First-principles data

Al4NP3 [Amm2, orthorhombic], Pb_Al (next to 4 P), substituted fraction x = 1/24 by DFT-PBEsol (remark: doubtful) => substitution energy E_sub 2.47 eV
AlB3N4 [P-43m], neutral Al vacancy, 64-atom cell by DFT (LDA) => total magnetic moment per cell 3 μ_B, largest single-site spin moment (m_max) 0.395 μ_B
GaHf4Pd [P4/mcc, tetragonal], Ag_Pd, substituted fraction x = 1/4 by DFT-PBEsol => density of states N(E) averaged over approximately E_F ± 0.4 eV 1.050 states/eV per atom
AgCo2Ni [I4/mmm, tetragonal], Ir_Co, substituted fraction x = 1/18 by DFT-r2SCAN => density of states N(E) averaged over approximately E_F ± 0.4 eV 0.857 states/eV per atom, spin polarization near the Fermi level -69.01 %, total magnetic moment per cell 39.54 μ_B, largest single-site spin moment (m_max) 2.065 μ_B
Mo3Se2Te6Ti [P3m1, trigonal] by DFT (LDA) => density of states N(E) averaged over approximately E_F ± 0.4 eV 0.303 states/eV per atom
AuBrGaI3 [P1, triclinic] by DFT (LDA) (remark: doubtful: it includes the strain energy of another functional's geometry) => ΔE_f -0.65 eV per atom
RbLi2F3 [I4/mmm] by GW (G0W0@r2SCAN) => calculated bandgap 11.15 eV
Cu2HfIn [Fm-3m, cubic] by PET-OMAD-S (machine-learned potential) => mean atomic volume 15.8 Å³/atom
BaI2O6 [C2/c], Cl substituting for O (site 3 of 3), 1 in 24 by DFT-HSE06 => a-axis lattice constant 12.79 angstrom, b lattice parameter 8.172 angstrom, c-axis length 9.089 angstrom, average distance from the dopant site to its nearest neighbor 2.758 angstrom, relative change in volume per atom 5.261 %
Hf3S2Se3Te [Cm, monoclinic], sheet, 1L nanosheet by r2SCAN+SOC => IP 5.23 eV
Ba2O6RuTi [Cmmm, orthorhombic] by DFT-r2SCAN => a-axis lattice constant 5.650 angstrom, b lattice parameter 5.651 angstrom, c-axis length 8.022 angstrom
La5CS4 [I4/m], (110) surface, 12.9 Å film by optB88-vdW (remark: doubtful: it includes the strain energy of another functional's geometry) => surface energy per unit area 0.99 J m⁻²
Br2FY, neutral v_Y in a sheet, periodic cell with 36 atoms by HSE12s (remark: doubtful: the run may have ended in a false, metastable or unconverged electronic or spin state) => E_vac − E_CBM 6.02 eV
YSc4AlN6 [Pm], Pb substituting for Sc (site 4 of 4), 1 in 16 by optB88-vdW (remark: doubtful: it includes the strain energy of another functional's geometry) => substitution energy E_sub 7.40 eV
NO2SrTa [I4cm, tetragonal] by DFT-HSE06 => C44 112.8 GPa, Hill-averaged Poisson ratio 0.207, longitudinal wave speed c_L in a polycrystal 5.944 km/s, speed of sound (shear waves, polycrystal) 3.612 km/s, Debye temperature from elastic wave velocities 503.3 K
Ba2PdSe [R-3m, rhombohedral], neutral v_Pd, periodic cell with 28 atoms by DFT-r2SCAN (remark: doubtful: the moment doesn't fit the electron count, so bands are partly filled on this k-mesh) => total magnetic moment per cell 0.998 μ_B, largest single-site spin moment (m_max) 0.012 μ_B
MoSiTa [Pnma, orthorhombic], (100) slab, t_film = 3.4 Å by DFT-r2SCAN => work function 3.76 eV
aluminium oxide [Pm, monoclinic] by evGW0@r2SCAN => calculated widest DOS gap near the Fermi level E_F 7.576 eV, calculated occupied-unoccupied gap 7.576 eV; vs observed: Al2O3 (sapphire, R-3c): band gap = 9.25 eV
Pb3Se5Sn2 [Immm, orthorhombic], (100) slab, t_film = 8.5 Å by GAM => E_vac − E_CBM 3.43 eV
MoS6Te4W4 [Cm, monoclinic], sheet, 1L nanosheet by DFT (LDA) (remark: doubtful) => E_vac − E_CBM 3.75 eV
CdMgO4Zn2 [I-4m2, tetragonal], Ga_Cd, substituted fraction x = 1/5 by DFT-r2SCAN => a-axis lattice constant 4.386 angstrom, c-axis length 8.706 angstrom, avg. dopant–NN distance (6 neighbors) 2.023 angstrom, relative change in volume per atom -1.282 %
NbTi [I4/mmm, tetragonal], neutral v_Nb (site 2 of 2), 32-atom cell, Ti-rich growth conditions by DFT-HSE06 (remark: doubtful: it includes the strain energy of another functional's geometry) => E_f 2.14 eV
BaCu2Si [R-3m, rhombohedral], Ni_Cu, substituted fraction x = 1/16 by vdW-DF-C09 (remark: doubtful: it includes the strain energy of another functional's geometry) => substitution energy E_sub -0.39 eV
AgAu5In6Sn3 [P1, triclinic] by HSEsol => density of states N(E) averaged over approximately E_F ± 0.4 eV 0.289 states/eV per atom
BiLa6Sn [P4/mmm, tetragonal], Ga_Sn, substituted fraction x = 1/4 by r2SCAN+SOC => density of states N(E) averaged over approximately E_F ± 0.4 eV 1.184 states/eV per atom
VCrFeSi [F-43m] by rMS-RPBEl => density of states N(E) averaged over approximately E_F ± 0.2 eV 0.540 states/eV per atom, average v_F 2.259 10⁵ m/s, spin polarization near the Fermi level -97.34 %, largest single-site spin moment (m_max) 0.976 μ_B
ditantalum silicide [I4/mcm, tetragonal], Be_Si, dopant: Be, 25% by DFT-HSE06 => density of states N(E) averaged over approximately E_F ± 0.4 eV 0.358 states/eV per atom
palmierite-type strontium orthovanadate, Na_Sr (10-fold site), substituted fraction x = 1/6 by HISS => calculated widest DOS gap near the Fermi level E_F 4.045 eV, calculated occupied-unoccupied gap 0.056 eV, total magnetic moment per cell 1 μ_B, largest single-site spin moment (m_max) 0.327 μ_B; vs observed: undoped Sr3V2O8 (R-3m): band gap = 3.45 eV (powder, 295 K, UV-visible diffuse reflectance)
RuV5W4 [P4/mmm, tetragonal], (101) slab, t_film = 8.9 Å by DFT-PBEsol => density of states N(E) averaged over approximately E_F ± 0.2 eV 0.996 states/eV per atom
La2Zn2Zr3 [R3m, rhombohedral], (11-20) slab, t_film = 7.6 Å by DFT-r2SCAN => surface energy per unit area 1.20 J m⁻²
CrPd6Zn [Pmmm], Hg substituting for Zn, 1 in 4 by DFT-r2SCAN => substitution energy E_sub 0.77 eV
SrCaSn2Te4 [P2/m], neutral Sn-on-Te antisite (next to 2 Ca, 3 Sn and 1 Sr), 32-atom cell, from the pure elements by DFT-r2SCAN => E_f 2.81 eV